| Compound | Space group | Case | Method | Remark | Result | measured |
|---|---|---|---|---|---|---|
| MnCu3 | Cmmm | -0.75% uniaxial strain along [010] | DFT (PBE) | not the ground state | total magnetic moment per atom 0.9 μ_B/atom | - |
| SnReSe4 | P-6m2 | +1.6% biaxial strain in the (0001) plane | DFT (PBE) | - | density of electronic states g(E) within roughly 0.2 eV on either side of the Fermi level 0.485 states/eV per atom | - |
| VPF | Cmmm | - | DFT (PBEsol) | not the ground state | total magnetic moment per atom 0.4 μ_B/atom | - |
| SnSiS₄ | P3m1, trigonal | - | PBE+D3(BJ) | - | average volume per atom 20 Å3/atom | - |
| BN | P6₃/mmc, hexagonal | (0001) biaxial strain, ε = +1% | DFT-LDA | - | electron effective mass m* 0.49 m₀ | - |
| 2H-GaAs | - | (0001) biaxial strain, ε = -3% | MS2 | - | ΔE vs. the undeformed cell 23.78 meV per atom; mean biaxial stress (tension positive) -5.787 GPa | - |
| Au₂Bi | P6₃/mmc, hexagonal | at 1.5 GPa | DFT (PBEsol) | - | average volume per atom 21 Å3/atom | Au2Bi (Fd-3m) at ambient pressure: volume 20.87 Å³/atom (diffraction) |
| MgH₂ | Imma, orthorhombic | starting space group Imma | PBE0+D3(BJ) | - | calculated VBM–CBM gap 4.8 eV | - |